Simulation summary

## Ba2BiTaO6 [Pmm2], +3% uniaxial strain along [001]
DFT (PBE) results
CBM effective mass: 1.20 m_0

## TiHfSn₂O₆ [Amm2, No. 38], on the lattice of Pb2HfTiO6
mBJ results
hole effective mass (harmonic mean over directions): 0.620 m_0

## HfSSe [P-3m1], P-3m1 order with 38% unlike pairs
r2SCAN meta-GGA results
remark: doubtful: it includes the strain energy of another functional's geometry
E_rel (reference: P3m1 ordering, 38% unlike pairs): -2.356 meV atom⁻¹

## Ti₂PbSrO₆ [P4mm, No. 99], on the lattice of CaPbTi2O6
DFT (PBE) results
remark: without LO-TO splitting
highest-frequency Γ mode without LO–TO splitting: 768 cm⁻¹

## GaScN2 [P-4m2]
DFT (PBEsol) results
formation energy per atom: -1.1 eV atom⁻¹

## δ-WN [P6̄m2, No. 187]
DFT (PBE) results
incompressibility: 378 GPa
measured: bulk modulus 383 GPa

## InHgPt [P3m1, No. 156], P3m1 order with 67% unlike pairs
r2SCAN meta-GGA results
N(E) within ~0.4 eV of EF: 0.373 states/eV per atom

## Al₂BiLaO₆ [I4̄2m, No. 121], +0.75% biaxial strain in the (001) plane
CHGNet 0.3.0 (machine-learned potential) results
strain energy per atom: 1.061 meV atom⁻¹
mean in-plane normal stress in the tension-positive convention: 1.837 GPa

## PdPtTe₄ [P2₁/c, No. 14]
DFT-LDA results
remark: doubtful: it includes the strain energy of another functional's geometry
formation energy per atom: -0.3 eV atom⁻¹

## Co₆TiGe₆ [P6/mmm, No. 191]
DFT (PBE) results
N(E) within ~0.4 eV of EF: 0.776 states/eV per atom

## TiTa [Cmmm], +2.4% uniaxial strain along [100], other dimensions held
DFT (PBE) results
remark: without LO-TO splitting
highest-frequency Γ mode without LO–TO splitting: 172 cm⁻¹

## InCu₂ScO₄ [P3̄m1, No. 164]
WC results
CBM effective mass: 0.49 m_0

## TiK₂Cl₄Br₂ [Imm2, No. 44]
PET-OMAD-S (machine-learned potential) results
volume: 27 Å3/atom

## willemite-II Si₃N₄
DFT (PBE) results
incompressibility: 252 GPa
measured: Si3N4 (P63/m): bulk modulus 270 GPa (equation of state)

## TaVSi₂ [Pmm2, No. 25]
MACE-MPA-0 (machine-learned potential) results
remark: doubtful: it relaxed to a cell whose proportions differ from the given one's by over 8%; without LO-TO splitting
highest-frequency Γ mode without LO–TO splitting: 344 cm⁻¹

## CdSnS₂, ultrathin sheet
DFT (PBE) results
CBM effective mass: 0.38 m_0

## Zr3TiN4 [P4/mmm], -0.75% biaxial strain in the (001) plane
PET-MAD-S 1.6 (machine-learned potential) results
strain energy per atom: 2.316 meV atom⁻¹
mean in-plane normal stress in the tension-positive convention: -4.340 GPa

## GaIn₃P₄ [Cm, No. 8], -1% uniaxial strain along [001]
r2SCAN meta-GGA results
volume: 24 Å3/atom

## Ge₇Si [P3m1, No. 156]
DFT (PBEsol) results
lowest optical-branch frequency at the BZ center (negative for an imaginary mode): 48.70 cm⁻¹

## L10 FePt [P4/mmm]
PET-OMat-S (machine-learned potential) results
volume: 13 Å3/atom
measured: volume 13.80 Å³/atom (diffraction)

## Ga₂B₃N₃P₂ [Cm, No. 8]
DFT (PBEsol) results
hole effective mass (harmonic mean over directions): 0.363 m_0

## HfSn₂SiO₈ [Cmm2, No. 35]
MACE-MPA-0 (machine-learned potential) results
volume: 11 Å3/atom

## Ti₃ZrSi₄ [Pm, No. 6]
DFT-LDA results
N(E) within ~0.2 eV of EF: 0.300 states/eV per atom

## Ge₂Pb₃C₃Sn₂ [P3m1, No. 156]
vdW-DF-C09 results
volume: 23 Å3/atom

## TiHfGe₂Si₂ [F222, No. 22], +0.8% biaxial strain in the (010) plane
DFT (PBE) results
lattice parameter along the a axis: 5.087 Å
unit-cell edge length b: 8.631 Å
cell length c: 8.983 Å
ρ: 7.204 g cm⁻³
mean nearest-neighbour distance: 2.669 Å
shortest bond length from Ti to its first coordination sphere: 2.689 Å

## CsAuBr2Cl [Cm], at 2 GPa
DFT (PBEsol) results
largest Cl–ligand distance in the first coordination shell: 2.369 Å
dilatation ΔV/V: -8.336 %

## AlGaAsSb [Pmm2, No. 25]
r2SCAN meta-GGA results
Voigt–Reuss–Hill shear modulus: 38.70 GPa
Hill-averaged Young's modulus: 96.49 GPa
isotropic Poisson ratio (VRH): 0.247
Vickers hardness (empirical model): 5.844 GPa
isotropic aggregate VP: 4.948 km/s

## BiSbS₃ [Immm, No. 71]
DFT-LDA results
remark: doubtful
N(E) within ~0.2 eV of EF: 0.390 states/eV per atom

## ZnS [P6₃mc, No. 186], -1% biaxial strain in the (0001) plane
DFT (PBEsol) results
CBM effective mass: 0.17 m_0
measured: unstrained ZnS (phase not stated): electron mass 0.28 m_e (at Γ)

## ZnSiN₂ [P3m1, No. 156]
DFT (PBEsol) results
theoretical lowest direct bandgap: 0.775 eV

## CoNiO2 [P2/m], -1% biaxial strain in the (010) plane
DFT (PBE) results
net spin moment: 0.0 μB/atom

## Mo₂W₂Se₃Te₅ [P3m1, No. 156]
PET-OMat-S (machine-learned potential) results
remark: doubtful: it includes the strain energy of another functional's geometry
formation energy per atom: -0.3 eV atom⁻¹